DFT results

| Crystal | Symmetry | Theory | Calculated energy gap [eV] | lab value |
|---|---|---|---|---|
| AgP₄Br | P-1, no. 2 | hybrid DFT (HSE06) | 1.22 | - |
| Na2In2SiS6 | I-42d | r²SCAN+rVV10 | 3.15 | Na2In2SiS6 (monoclinic, Cc): band gap 3.27 eV |
| FeP₂O₆ | I-42m, no. 121 | DFT (r2SCAN) | 0.98 | - |
| KSbS2 | Cc | hybrid DFT (HSE06) | 2.53 | KSbS2 (C2/c): band gap 1.67 eV (polycrystal, 300 K, database entry flagged as not calculated) |
| Sc₂CoSb₂ | Pn-3m, no. 224 | DFT (r2SCAN) | 0.00 | - |
| CuAlCr₂Se₄ | I-4, no. 82 | r²SCAN+rVV10 | 0.00 | - |
| Li7Sc2Zn3 | P4/mmm | DFT (PBE) | 0.00 | - |
| ScTiO₃ | Pnma, no. 62 | DFT (r2SCAN) | 0.09 | - |
| RbB₂F₇ | C2, no. 5 | hybrid DFT (HSE06) | 10.15 | - |
| C₃H₄N₂I | P-1, no. 2 | r²SCAN+D4 | 2.69 | - |
| Ba₃Ge₇S₁₇ | P1, no. 1 | HSEsol | 2.72 | - |
| potassium tetrabromomercurate | Fd-3m, no. 227 | DFT (r2SCAN) | 2.67 | - |
| sodium hexafluorophosphate | Fm-3m, no. 225 | PBE0 | 10.50 | - |
| Zr₃Pd₃Ga₂Te | P3m1, no. 156 | DFT (r2SCAN) | 0.42 | - |
| Sr(N3)2 | Fddd | hybrid DFT (HSE06) | 4.97 | - |
| NaTlO₂ | R-3m, no. 166 | hybrid DFT (HSE06) | 1.84 | - |